Simulation summary

PET-MAD-S 1.6 (machine-learned potential) run on BaAu4Bi2 (space group R-3m) finished: volume = 26.5 Å³/atom
PET-OMat-S (machine-learned potential) run on TaSiCSn (space group Pmm2), at 5 GPa finished: volume = 16.5 Å³/atom
DFT (PBE) run on CaMnTe2 (space group C2/m), -0.75% uniaxial strain along [010] finished: volume = 28.4 Å³/atom
DFT (PBEsol) run on FeGe2 (space group Fmmm) finished: volume = 13.8 Å³/atom
DFT (PBEsol) run on α-quartz GeO2 (space group P3221) finished: volume = 13.6 Å³/atom [experiment: volume 13.53 Å³/atom (diffraction)]
DFT (PBE) run on Fe2Co2Ni (space group C2/m), under 2.5 GPa finished: volume = 11.1 Å³/atom
PET-OMat-S (machine-learned potential) run on MnNiP (space group P-62m), (11-20)-plane biaxial strain: -1.6% finished: volume = 11.1 Å³/atom
MACE-MPA-0 (machine-learned potential) run on Co6Zn2BN (space group P4/mmm) finished: volume = 10.7 Å³/atom
SevenNet-l3i5 (machine-learned potential) run on CdHg4Te5 (space group Imm2) finished: volume = 36.8 Å³/atom
DFT (PBE) run on WMoN2 (space group P-3m1) finished: volume = 10.2 Å³/atom
CHGNet 0.3.0 (machine-learned potential) run on Li2RhPtGa4 (space group R-3m), (0001)-plane biaxial strain: +1% finished: volume = 14.5 Å³/atom
PET-OMAD-S+D3(BJ) (machine-learned potential) run on W4S3Se5 (space group P3m1), P3m1 order with 30% unlike pairs finished: volume = 17.9 Å³/atom
DFT (PBE) run on MgCdO2 (space group P4/mmm) finished: volume = 12.0 Å³/atom
PET-OMat-S (machine-learned potential) run on Heusler TiRu2Al (space group Fm-3m) finished: volume = 14.1 Å³/atom
PET-OMAD-S+D3(BJ) (machine-learned potential) run on Mo2SSe3 (space group P3m1), (0001)-plane biaxial strain: -1% finished: volume = 17.8 Å³/atom
DFT-LDA run on Al3PAs2 (space group I-4m2) finished: volume = 21.7 Å³/atom
DFT (PBE) run on indium metal (space group I4/mmm) finished: volume = 27.5 Å³/atom [experiment: volume 26.02 Å³/atom (diffraction)]
PBEsol+D3(BJ) run on Ga2AlNAs2 (space group I-4m2) finished: volume = 18.2 Å³/atom
r2SCAN meta-GGA run on PbHg2STe2 (space group P3m1) finished: volume = 35.2 Å³/atom
rev-vdW-DF2 run on PbSiBi2 (space group R3m) finished: volume = 33.7 Å³/atom
DFT (PBEsol) run on K3Rb3Bi2 (space group P-6m2) finished: volume = 47.2 Å³/atom
PET-MAD-S 1.6+D3(BJ) (machine-learned potential) run on matlockite-type bismuthyl bromide finished: volume = 20.8 Å³/atom [experiment: volume 20.64 Å³/atom (diffraction)]
PET-OMAD-S (machine-learned potential) run on rock-salt germanium carbide finished: volume = 10.2 Å³/atom
MACE-MPA-0 (machine-learned potential) run on Pb4Nb2O9 (space group P-3m1) finished: volume = 16.6 Å³/atom
r2SCAN meta-GGA run on TaCo (space group Pm-3m) (remark: not the ground state) finished: volume = 14.5 Å³/atom
MACE-MPA-0 (machine-learned potential) run on CrVO3 (space group R32), (0001)-plane biaxial strain: +1% finished: volume = 10.6 Å³/atom
PET-MAD-S 1.6 (machine-learned potential) run on Mo3Si5C8 (space group P3m1), (0001)-plane biaxial strain: +0.75% finished: volume = 11.4 Å³/atom
DFT (PBEsol) run on Y2CdSe4 (space group P3m1), P3m1 order with 50% unlike pairs finished: volume = 32.7 Å³/atom
DFT (PBE) run on Ba2Hf2P3Cl3 (space group P-6m2) finished: volume = 26.4 Å³/atom
DFT (PBE) run on TiTa (space group P4/mmm) finished: volume = 17.9 Å³/atom
EAM (force field) run on L10 AuAg (space group P4/mmm) finished: volume = 16.8 Å³/atom
PET-OMat-S (machine-learned potential) run on yttrium orthotantalate (space group P-4m2), under 4.5 GPa finished: volume = 11.4 Å³/atom [experiment: YTaO4 (P2/c) at ambient pressure: volume 12.25 Å³/atom (diffraction)]